{"compound": "Ba5NiCuAg3", "space_group": "Cmc21", "method": "r2SCAN", "total magnetic moment per atom [μB per atom]": 0.00}
{"compound": "crystal of germanium grown at 900 °C with gallium impurities at a density of 10^19.4 cm⁻³", "method": "VASP (PBEsol with hybrid band edges)", "remark": "in holes, at the solubility limit", "log10 of the doping limit in cm⁻³": 20.67}
{"compound": "rhombohedral silver tantalate (AgTaO3)", "space_group": "R-3c", "method": "r2SCAN+rVV10", "volume per atom [Å3/atom]": 12.0, "experiment": "AgTaO3 (R3c): volume 12.10 Å³/atom (diffraction)"}
{"compound": "cubic rubidium tantalate (RbTaO3)", "space_group": "Pm-3m", "method": "r2SCAN", "ΔE_f [eV per atom]": -2.84}
{"compound": "tetragonal Ba4ZnN3F", "space_group": "I4mm", "method": "r2SCAN+rVV10", "volume per atom [Å3/atom]": 22.1}
{"compound": "CoSi2–Si junction (type B, boron fraction 1/3 in atomic layer 2, doping density N = 3 × 10²⁰ cm⁻³)", "method": "Our DFT code (r2SCAN)", "E_F depth into the slab bands [eV]": 0.085, "log₁₀ of the contact resistivity for n-type doping [Ω cm²]": -8.16, "log10 of the p-type specific contact resistance [Ω cm²]": -9.23}
{"compound": "CsAlO2", "space_group": "Fd-3m", "method": "DD-r2SCANH with spin-orbit coupling", "calculated E_gap [eV]": 8.04}
{"compound": "monoclinic CaSnS2", "space_group": "P21/c", "method": "r2SCAN+rVV10", "total magnetic moment per atom [μB per atom]": 0.00}
{"compound": "tetragonal NdCuSi", "space_group": "I41md", "method": "PBEsol", "ΔE_f [eV per atom]": -0.62}
{"compound": "Os3Cu/Os(0001), 400 °C, 100 Pa", "method": "VASP (RPBE)", "energy change of the most favourable swap with the second atomic layer [eV]": 1.06, "energy barrier for O + H [eV]": 1.65, "E_a(OH + H) [eV]": 1.20, "common logarithm of the cleaning duration in seconds": 3.96}
{"compound": "half-Heusler FeTiTe", "method": "r2SCAN", "ΔE_f [eV per atom]": -0.41}
{"compound": "+1% strained Ir(111) with a surface layer of Rh", "method": "VASP (RPBE)", "d-band center [eV]": -1.77, "energy change of the most favourable swap with the second atomic layer [eV]": -0.01, "overpotential η of oxygen reduction [V]": 1.27, "overpotential η of hydrogen evolution [V]": 0.17}
{"compound": "CrUO5(SO4)", "space_group": "P-1", "method": "r2SCAN+rVV10", "volume per atom [Å3/atom]": 14.4}
{"compound": "Li2OsO5", "space_group": "C2", "method": "HSE06", "calculated E_gap [eV]": 2.81}
{"compound": "orthorhombic HfSnO4", "space_group": "Pmn21", "method": "r2SCAN+rVV10", "total magnetic moment per atom [μB per atom]": 0.00}
{"compound": "CsCaP", "space_group": "P63/mmc", "system": "(0001) surface", "method": "r2SCAN+rVV10", "remark": "may be polar", "surface energy [J m-2]": 0.44}
{"compound": "HfO2: monoclinic HfO2 with 2 N and 1 Si added, and 1 Hf and 1 O removed, structure c6c796", "method": "Our DFT code (PBEsol)", "energy relative to the initial configuration [eV]": -0.20}
{"compound": "WS2 (dopant: Nb, doping density: 10^20.6/cm³, growth: 1100 °C at anion share 0.8)", "method": "VASP (PBEsol with hybrid band edges)", "base-10 logarithm of the hole concentration per cm³": 20.60, "solid solubility as log10(atoms/cm³)": 20.50, "supersaturation Δμ [eV]": 0.0667}
{"compound": "orthorhombic Th2Ni6Ru2P", "space_group": "Amm2", "method": "r2SCAN", "volume per atom [Å3/atom]": 14.8}
{"compound": "tetragonal AcCuAlSi2", "space_group": "I4mm", "method": "r2SCAN", "ΔE_f [eV per atom]": -0.40}
{"compound": "triclinic Y6Mg7Ga8O28", "space_group": "P-1", "method": "r2SCAN", "ΔE_f [eV per atom]": -2.88}
{"compound": "Cs6Gd4O9", "space_group": "P-3m1", "method": "r2SCAN", "ρ [g/cc]": 5.51, "decomposition energy (negative if stable) [meV per atom]": 80, "E_coh [eV per atom]": 4.87}
{"compound": "3C polytype of SiC containing 10^18.05 Ga dopant atoms/cm³ after growth at 2100 °C with anion share 1", "method": "VASP (PBEsol)", "remark": "in holes, at the solubility limit", "log10 of the doping limit in cm⁻³": 19.22}
{"compound": "tetragonal iron digermanide (FeGe2)", "space_group": "I4/mcm", "method": "PBE", "ΔE_f [eV per atom]": -0.07}
{"compound": "Si: silicon with 2 Pt and 2 H added, structure 9f0208", "method": "Our DFT code (PBEsol)", "energy relative to the initial configuration [eV]": -0.11}
{"compound": "hexagonal TbPtP (11-22) surface", "space_group": "P-6m2", "method": "r2SCAN", "vacuum work function [eV]": 3.82}
{"compound": "monoclinic Ba2Cu2ThTe5", "space_group": "C2/m", "method": "r2SCAN+rVV10", "ΔE_f [eV per atom]": -1.32}
{"compound": "tetragonal ReRh2Ir", "space_group": "I4/mmm", "method": "r2SCAN", "total magnetic moment per atom [μB per atom]": 0.00}
{"compound": "LaYNiBr", "space_group": "Pnma", "method": "a learned potential, on a structure that the potential relaxed and DFT didn't", "mean atomic volume of the structure optimised with a machine-learned potential and not with DFT [Å3/atom]": 27.29, "formation energy from a machine-learning potential on its own relaxed structure without DFT relaxation [eV per atom]": -0.898, "MLIP energy above competing phases (MLIP-relaxed structure, no DFT relaxation) [meV per atom]": 98}
{"compound": "NaTlCdF6", "space_group": "Imm2", "method": "HSE06", "calculated direct band gap [eV]": 4.34}
{"compound": "Li2BaPt2", "space_group": "I4/mmm", "method": "r2SCAN", "total magnetic moment per atom [μB per atom]": 0.00}
{"compound": "cation-first CdS/Ga3InAs4 interface with Ga3InAs4 under +1% strain", "method": "VASP (LAK)", "remark": "positive if it keeps its carrier in the second material", "valence band edge offset [eV]": 1.67, "CB offset [eV]": -0.523}